Compound	Space group	Case	Method	Remark	Result	expt.
rock-salt LaN	Fm-3m	-	PET-MAD-S 1.6 (machine-learned potential)	-	volume per atom 17.9 Å3/atom	volume = 18.50 Å³/atom (diffraction)
La-Mn-Ga compound LaMnGa$_{2}$	P4/mmm	-	DFT-LDA	-	total magnetic moment per atom 0.73 Bohr magnetons per atom	-
TiSO5	Pnma	-0.8% biaxial strain in the (001) plane	DFT (PBEsol)	-	maximum first-shell S–neighbour separation r$_{max}$ 1.481 Å; strain perpendicular to the (001) plane 0.778 %	-
ruthenium selenide RuSe$_{2}$	P$\bar{3}$m1	-	PBE+D3(BJ)	-	volume per atom 18.8 Å3/atom	RuSe2 (Pa-3): volume = 17.42 Å³/atom (diffraction)
cadmium zinc vanadium sulfide CdZnV$_{2}$S$_{7}$	C2	-	DFT (PBE)	-	average electron effective mass 1.34 mₑ	-
lithium bismuth fluoride LiBiF$_{4}$	R$\bar{3}$m	-	HSE06@PBE	-	calculated VBM–CBM gap 5.83 eV	-
VTiSi2	Cmmm	-1.5% uniaxial strain along [001]	DFT (PBEsol)	-	near-Fermi-level density of states (DOS, window half-width ≈ 0.2 eV) 0.628 states/eV per atom; Fermi velocity averaged over the Fermi surface 3.328 10⁵ m/s; total energy per atom referenced to zero strain 1.660 meV per atom; σ (uniaxial, tension positive) -2.759 GPa	-
Zr$_{2}$NbCN$_{2}$	Imm2	-	optB88-vdW	-	near-Fermi-level density of states (DOS, window half-width ≈ 0.2 eV) 0.342 states/eV per atom	-
yttrium scandium gallium nitride YSc$_{2}$GaN$_{4}$	I4/mmm	(100)-plane biaxial strain: -2%	DFT (PBEsol)	-	c 8.650 Å; ρ 5.562 g/cm³; average nearest-neighbour interatomic distance 2.125 Å; shortest center-to-vertex distance in the Sc coordination polyhedron 2.156 Å; maximum first-shell Sc–neighbour separation r$_{max}$ 2.336 Å; strain perpendicular to the (100) plane 1.398 %	-
gallium antimonide GaSb	I$\bar{4}$m2	uniaxial strain ε = -1.5% along [110]	DFT-LDA	-	near-Fermi-level density of states (DOS, window half-width ≈ 0.2 eV) 0.380 states/eV per atom; Fermi velocity averaged over the Fermi surface 12.22 10⁵ m/s; σ (uniaxial, tension positive) -1.840 GPa	-
Sn$_{3}$SSe$_{3}$Te$_{2}$	-	2D sheet	HSE06 hybrid DFT	doubtful	valence band maximum below the vacuum level 5.97 eV	-
Mn2SeTe	P3m1	on the lattice of Zn2SeTe	HSE06 hybrid DFT	-	total magnetic moment per atom 2.50 Bohr magnetons per atom	-
L10 PdFe	-	ferromagnetically ordered	revPBE	-	total magnetic moment per atom 1.64 Bohr magnetons per atom	Fe0.5Pd0.5 (alloy, Fm-3m): saturation moment per atom = 1.604 μB
Cs$_{3}$Rb$_{3}$O$_{2}$Br$_{2}$	Fmmm	(001)-plane biaxial strain: +3%	DFT (PBE)	-	volume per atom 39.6 Å3/atom	-
antifluorite Na$_{2}$S	-	(001)-plane biaxial strain: +0.8%	RPBE	-	volume per atom 25.5 Å3/atom	unstrained Na2S (Fm-3m): volume = 23.39 Å³/atom (diffraction)
lanthanum lutetium oxide LaLuO$_{3}$	R$\bar{3}$c	-	MS2	without LO-TO splitting	highest optical phonon frequency at Γ 653 1/cm	-